| compound | symmetry | system | expt. | theory | remark | result |
|---|---|---|---|---|---|---|
| Cd2STe | No. 156 | - | - | PET-OMAD-S (machine-learned potential) | - | heat of formation -0.5 eV atom⁻¹ |
| half-Heusler ScNiSb | No. 216 | - | a = 6.065 Å (MgAgAs type (half-Heusler)) | DFT-PBE | - | cell length a 6.120 angstrom; mass per unit volume 6.531 g/cm³; nearest-neighbor distance averaged over all atoms 2.650 angstrom |
| ZnSnO2 | - | sheet | - | PBE+D3(BJ) | doubtful | E_vac − E_VBM 4.1 eV |
| MoSTe | No. 164 | under biaxial strain of -3% in the (0001) plane | - | PET-OMAD-S+D3(BJ) (machine-learned potential) | - | strain energy per atom 25.20 meV/atom; average in-plane normal stress (+ tensile, − compressive) -7.133 GPa |
| 6H-SiC | No. 186 | +1% uniaxial strain parallel to [11-20] | unstrained SiC (6H, P63mc): hole mass 1 m_e | GLLB-SC | - | harmonic mean of the directional hole effective masses 0.612 m_e |
| MgGeN2 | No. 156 | - | MgGeN2 (Pna21): band gap 4.28 eV (film, optical transmittance) | GW (G₀W₀@PBE) | - | theoretical E_g 0.8 eV |
| NiTi2 | No. 225 | - | - | DFT-PBEsol | - | min. optical phonon freq. at Γ (imag. as negative) 228.2 cm-1 |
| CdMg4S5 | No. 160 | - | - | SevenNet-0 (machine-learned potential) | - | cell volume per atom 24 Å^3/atom |
| SnSiO4 | No. 31 | under biaxial strain of -0.75% in the (100) plane | - | rigid-ion Morse (force field) | - | cell volume per atom 10 Å^3/atom |
| ZrS2 | - | freestanding sheet | - | LAK | without LO-TO splitting | highest optical phonon frequency at Γ 349 cm-1 |
| Mg2SSe | R3m | - | - | DFT-PBEsol | - | min. optical phonon freq. at Γ (imag. as negative) 65.31 cm-1 |
| LaCeAl2Sn2 | No. 187 | - | - | DFT-PBEsol | - | heat of formation -0.5 eV atom⁻¹ |
| Sc2Ga2AlN5 | I4mm | - | - | PET-OMat-S (machine-learned potential) | - | cell volume per atom 10 Å^3/atom |
| CsCl-type CoFe | - | - | density 8.2 g/cm³ (wairauite), a = 2.85 Å (B2, 298 K) | DFT-PBEsol | - | mass per unit volume 8.689 g/cm³; nearest-neighbor distance averaged over all atoms 2.424 angstrom; cell length a 2.799 angstrom; minimum pair distance r_min around Co sites 2.424 angstrom |
| ScInN2 | No. 12 | - | - | DFT-PBEsol | - | cell volume per atom 12 Å^3/atom |
| Sc2InN3 | P-3m1 | +2% biaxial strain in the (10-10) plane | - | DFT-PBEsol | - | cell volume per atom 12 Å^3/atom |
| CrS | No. 194 | - | CrS (C2/c): ordered moment 3.4 μB (for Cr, 77 K) | DFT (LDA) | - | DOS within ~0.2 eV of E_F 1.204 states/eV per atom; Fermi-surface average of v_F 1.841 10⁵ m/s; maximum spin magnetic moment on a single atom 1.512 μB |
| Y2NiO4 | No. 139 | - | - | DFT-PBEsol | - | magnetic moment 0.1 μB per atom |
| InAl2BAs4 | No. 160 | - | - | r²SCAN+D3(BJ)-ATM | - | heat of formation -0.2 eV atom⁻¹ |
| TaZn2 | No. 194 | (0001) biaxial strain, ε_∥ = +2%, ε_⊥ = 0 | - | DFT-PBE | - | strain energy per atom 11.83 meV/atom; average in-plane normal stress (+ tensile, − compressive) 6.317 GPa |
| TiCuAl2 | No. 44 | +3% uniaxial strain parallel to [010] | - | DFT-PBE | doubtful | average transverse strain -0.750 % |
| MoSe2 | No. 205 | constrained to the RuSe2 lattice | unstrained MoSe2 (2H, P63/mmc): band gap 1.1 eV (bulk, indirect) | SCAN | - | theoretical E_g 0.0 eV |
| Ge3Si | No. 186 | - | - | Tersoff (force field) | - | cell volume per atom 22 Å^3/atom |
| W2Se3Te | - | freestanding sheet | - | DFT-PBE | - | theoretical min. direct gap 1.414 eV |